According to r2SCAN+D3(BJ)-ATM, B5PAs3Sb (R3m) has a direction-averaged hole mass m_h (harmonic mean) of 0.276 mₑ. At the r²SCAN level, MnMoV6 (Cmmm) shows a volume of 13.1 Å³ per atom. According to PBEsol, a GaMn3Hf2(10-10) slab (P6_3/mmc) (t_film = 4.2 Å) has an electronic density of states near the Fermi level (within about 0.2 eV) of 1.290 states/eV per atom, a spin polarization near the Fermi level of -8.23 % and a highest spin magnetic moment among all atomic sites of 3.201 μB. According to HISS+SOC, the (10-10) surface of ZrNiAuAl (P-3m1) (11.0 Å film) has a calculated band gap E_g of 0.00 eV. According to HSE06, a neutral O interstitial in TiRhCu (I4mm) (27-atom cell, from the pure elements) (remark: doubtful: it includes the strain energy of another functional's geometry) has a defect formation enthalpy ΔH_f of -0.85 eV. According to PBEsol, a slab model of the (10-10) surface of RhHfAs (≈11-Å-thick layer, indices in the ordered crystal's lattice basis) has an a-axis lattice constant of 3.804 Å, a lattice parameter b of 6.604 Å, a ⟨d_NN⟩ of 2.559 Å and a geometric thickness (center to center of the outermost atoms) of 9.944 Å. At the rVV10 level, O_i^0 in BiSbSe3 (Pmn2_1) (40-atom host supercell, chemical potentials taken from the elemental phases) shows a defect formation enthalpy ΔH_f of -0.84 eV. According to MACE-MPA-0 (machine-learned potential), an Ir8Fe(110) slab (I4/mmm) (t_film = 11.4 Å) has a surface energy γ of 2.66 J m-2. According to r²SCAN, PtY2Si (P2_1/m) has a volume of 22.5 Å³ per atom. According to BEEF-vdW, O_i^0 in W2TaTi (F-43m) (32-atom host supercell) has an electronic density of states near the Fermi level (within about 0.4 eV) of 0.972 states/eV per atom. At the PBEsol level, the (100) surface of MgGaAs (C2) (11.1 Å film) shows a conduction band minimum below the vacuum level of 4.39 eV. At the LDA level, Zn3CdO4 (Pmn2_1) shows a calculated largest spacing between adjacent energy levels near the Fermi level of 0.464 eV and a calculated gap between the highest occupied and lowest unoccupied levels of 0.464 eV. In the lab, Zn3CdO4 (alloy, P63mc) shows a band gap of 2.46 eV (film, near-band-edge luminescence). According to vdW-DF2, TaZrHfTiSe8 (P2/m) has a volume of 26.7 Å³ per atom. At the r2SCAN+SOC level, W5Ta2 (R-3m) shows an electronic density of states near the Fermi level (within about 0.2 eV) of 0.346 states/eV per atom. At the AM05 level, WNi3 (Pm-3n) shows an electronic density of states near the Fermi level (within about 0.4 eV) of 0.435 states/eV per atom. At the r²SCAN level, a MnCoS3(100) slab (P2_1/m) (t_film = 22.6 Å) (remark: doubtful) shows an electron work function of 5.60 eV. According to HSE06, Mo4MgAl19 (C2) (far pair) has an electronic density of states near the Fermi level (within about 0.4 eV) of 0.145 states/eV per atom. According to r²SCAN, the (010) surface of Au2Al (Cmc21) (4.4 Å film) has a ⟨d_NN⟩ of 2.535 Å, a height difference between the highest and lowest nuclei in the film of 2.834 Å and a closest atom–atom distance of 2.509 Å. At the HSE06 level, Zn2SiGeP4 (I-4) shows a formation enthalpy of -0.34 eV/atom. According to LDA, Al_i^0 in AlLiSi2O6 (C222) (40-atom host supercell) has a total magnetization of the cell of 1 μB and a highest spin magnetic moment among all atomic sites of 0.344 μB. According to PBEsol, N_O (3-fold site) in Gd7O12 (R-3) (site fraction 1/24) (remark: doubtful) has an a-axis lattice constant of 10.04 Å, a unit cell dimension c of 9.331 Å, a doped-site bond distance d_avg, averaged over the 3 nearest neighbours of 2.375 Å and an atomic volume change ΔΩ/Ω_0 of 0.444 %. According to PBEsol, a neutral Pd vacancy (next to 10 Cu and 2 Pd) in Pd3Cu5 (Cmmm) (32-atom cell, Cu-rich) has a defect formation enthalpy ΔH_f of 1.42 eV. According to BEEF-vdW, Zr6CoAs2 (P31m) has an electronic density of states near the Fermi level (within about 0.4 eV) of 0.874 states/eV per atom. At the MEAM (force field) level, a CuNi5(110) slab (P4/mmm) (t_film = 3.5 Å) shows a surface energy γ of 1.81 J m-2.